GGA-PBEsol gives AuNbP₂ in R3̄m, No. 166 a density of 9.047 g/cm³, an average nearest-neighbor distance ⟨dNN⟩ of 2.587 angstrom, an a-axis length of 3.097 angstrom, a unit-cell parameter c of 23.32 angstrom and an avg. NN distance at the Au site (12 neighbors) of 2.926 angstrom.
r²SCAN gives HgZnSeTe in P3m1, No. 156 a density of 6.774 g/cm³, an average nearest-neighbor distance ⟨dNN⟩ of 2.612 angstrom, an a-axis length of 4.308 angstrom, a unit-cell parameter c of 7.206 angstrom and an avg. NN distance at the Se site (4 neighbors) of 2.593 angstrom.
GGA-PBEsol predicts that Nb₂RuNiSi₂ in R3̄m, No. 166 has a density of 6.926 g/cm³, an average nearest-neighbor distance ⟨dNN⟩ of 2.464 angstrom, an a-axis length of 3.927 angstrom, a unit-cell parameter c of 21.64 angstrom and an avg. NN distance at the Ru site (6 neighbors) of 2.508 angstrom.
GGA-PBEsol predicts that TiRhAl2 in Pmc21 has a density of 5.837 g/cm³, an average nearest-neighbor distance ⟨dNN⟩ of 2.620 angstrom, an a-axis length of 4.336 angstrom, a lattice parameter b of 5.367 angstrom, a unit-cell parameter c of 5.006 angstrom and an avg. NN distance at the Rh site (12 neighbors) of 2.768 angstrom.
GGA-PBE gives RuRh in Pm3̄m, No. 221 a density of 11.74 g/cm³, an average nearest-neighbor distance ⟨dNN⟩ of 2.656 angstrom, an a-axis length of 3.067 angstrom and a minimum nearest-neighbour distance for Rh of 2.656 angstrom.
PBE+D3(BJ) gives CrSe₃ in Ama2, No. 40 (remark: doubtful) a density of 5.141 g/cm³, an average nearest-neighbor distance ⟨dNN⟩ of 2.216 angstrom, an a-axis length of 5.881 angstrom, a lattice parameter b of 10.34 angstrom, a unit-cell parameter c of 6.136 angstrom and a d_avg (Se site to first-shell neighbours) of 2.243 angstrom.
r²SCAN gives Mo₂N in R3̄m, No. 166 a density of 9.496 g/cm³, an average nearest-neighbor distance ⟨dNN⟩ of 2.148 angstrom, an a-axis length of 2.885 angstrom, a unit-cell parameter c of 14.99 angstrom and an avg. NN distance at the Mo site (3 neighbors) of 2.148 angstrom. Measurements on Mo2N (cubic, Fm-3m) find a density of 9.46 g/cm³ (298 K).
GGA-PBE predicts that In₄NP₃ in R3m, No. 160 has a density of 4.946 g/cm³, an average nearest-neighbor distance ⟨dNN⟩ of 2.430 angstrom, an a-axis length of 4.062 angstrom, a unit-cell parameter c of 39.91 angstrom and a d_avg (In site to first-shell neighbours) of 2.485 angstrom.
GGA-PBE predicts that cubic CsPbF₃ (-1.5% (001) biaxial strain) has a density of 5.733 g/cm³, an average nearest-neighbor distance ⟨dNN⟩ of 2.624 angstrom, a minimum distance from Cs to its nearest neighbors of 3.413 angstrom, a maximum first-shell Cs–neighbour separation r_max of 3.452 angstrom and a (001) out-of-plane strain of 0.742 %. Experiment gives unstrained CsPbF3 (Pm-3m) a density of 6 g/cm³.
r²SCAN gives Au3Cu5O4 in C2 a density of 9.230 g/cm³, an average nearest-neighbor distance ⟨dNN⟩ of 1.897 angstrom, an a-axis length of 6.126 angstrom, a lattice parameter b of 6.312 angstrom, a unit-cell parameter c of 9.055 angstrom and a conventional-cell β of 91.84 °.
rev-vdW-DF2 gives PtGe3S2Se2 in Imm2 a density of 6.708 g/cm³, an average nearest-neighbor distance ⟨dNN⟩ of 2.574 angstrom, an a-axis length of 5.400 angstrom, a lattice parameter b of 5.439 angstrom, a unit-cell parameter c of 10.70 angstrom and an avg. NN distance at the Pt site (6 neighbors) of 2.641 angstrom.
GGA-PBEsol gives Mg3Cd2O5 in R-3m a density of 5.797 g/cm³, an average nearest-neighbor distance ⟨dNN⟩ of 2.171 angstrom, an a-axis length of 3.106 angstrom, a unit-cell parameter c of 38.85 angstrom and an avg. NN distance at the Cd site (6 neighbors) of 2.335 angstrom.
r2SCAN+D3(BJ) predicts that ZrSeS in P3̄m1, No. 164 has a density of 4.659 g/cm³, an average nearest-neighbor distance ⟨dNN⟩ of 2.646 angstrom, an a-axis length of 3.625 angstrom, a unit-cell parameter c of 25.34 angstrom and an avg. NN distance at the Zr site (6 neighbors) of 2.646 angstrom.
PBE+D3(BJ) gives O3-NiO₂ (initial structure: C2/m) a density of 4.930 g/cm³, an average nearest-neighbor distance ⟨dNN⟩ of 1.880 angstrom, an a-axis length of 2.818 angstrom, a unit-cell parameter c of 13.33 angstrom and a minimum nearest-neighbour distance for Ni of 1.880 angstrom.
PBE+D3(BJ) gives BiSbSe₃ in R3m, No. 160 a density of 6.935 g/cm³, an average nearest-neighbor distance ⟨dNN⟩ of 2.865 angstrom, an a-axis length of 4.084 angstrom, a unit-cell parameter c of 28.23 angstrom and a d_avg (Se site to first-shell neighbours) of 2.928 angstrom.
GGA-PBE gives BiMn₂PO₆ in R3m, No. 160 a density of 5.555 g/cm³, an average nearest-neighbor distance ⟨dNN⟩ of 1.839 angstrom, an a-axis length of 5.559 angstrom, a unit-cell parameter c of 14.94 angstrom and an avg. NN distance at the P site (3 neighbors) of 1.684 angstrom.
GGA-PBEsol predicts that La₂RuFeSi₂ in P4̄m2, No. 115 has a density of 6.793 g/cm³, an average nearest-neighbor distance ⟨dNN⟩ of 2.590 angstrom, an a-axis length of 4.135 angstrom, a unit-cell parameter c of 7.019 angstrom and an avg. NN distance at the La site (10 neighbors) of 3.159 angstrom.
GGA-PBEsol gives collapsed tetragonal LaFe₂As₂ in I4/mmm, No. 139 a density of 7.980 g/cm³, an average nearest-neighbor distance ⟨dNN⟩ of 2.467 angstrom, an a-axis length of 3.950 angstrom, a unit-cell parameter c of 10.68 angstrom and an avg. NN distance at the La site (16 neighbors) of 3.249 angstrom. Experimentally, LaFe2As2 (I4/mmm) has a = 3.938, c = 11.732 Å (polycrystal, 295 K, powder X-ray diffraction).
GGA-PBEsol gives MoSb in P6̄m2, No. 187 a density of 9.386 g/cm³, an average nearest-neighbor distance ⟨dNN⟩ of 2.710 angstrom, an a-axis length of 3.525 angstrom, a unit-cell parameter c of 3.580 angstrom and an avg. NN distance at the Sb site (6 neighbors) of 2.710 angstrom.
r²SCAN gives rock salt SnS a density of 5.114 g/cm³, an average nearest-neighbor distance ⟨dNN⟩ of 2.904 angstrom, an a-axis length of 5.807 angstrom and an avg. NN distance at the S site (6 neighbors) of 2.904 angstrom. Experimentally, it has a = 5.8 Å (diffraction). Experimentally, SnS (herzenbergite, Pnma) has a density of 5.2 g/cm³ (from X-ray cell).
GGA-PBEsol predicts that cubic Mn3Ga in Fm-3m (remark: not the ground state) has a density of 8.552 g/cm³, an average nearest-neighbor distance ⟨dNN⟩ of 2.455 angstrom, an a-axis length of 5.669 angstrom and an avg. NN distance at the Ga site (8 neighbors) of 2.455 angstrom. As measured, Mn3Ga (D0_3, Fm-3m) has a = 5.91 Å (cubic, out-of-plane parameter, film on V (001)). As measured, Mn3Ga (tetragonal, I4/mmm) has a density of 7184 kg/m³ (300 K, from X-ray cell).
GGA-PBEsol predicts that InBNAs in Pmm2, No. 25 has a density of 5.660 g/cm³, an average nearest-neighbor distance ⟨dNN⟩ of 1.894 angstrom, an a-axis length of 2.625 angstrom, a lattice parameter b of 3.084 angstrom, a unit-cell parameter c of 7.775 angstrom and an avg. NN distance at the In site (2 neighbors) of 2.325 angstrom.
r²SCAN gives SnSi7 in P3m1 a density of 3.014 g/cm³, an average nearest-neighbor distance ⟨dNN⟩ of 2.383 angstrom, an a-axis length of 3.930 angstrom, a unit-cell parameter c of 12.99 angstrom and an avg. NN distance at the Sn site (4 neighbors) of 2.521 angstrom.
GGA-PBEsol gives fcc Ni (remark: doubtful) a density of 9.393 g/cm³. Measurements on it find a density of 8.9 g/cm³ (cubic, 293 K).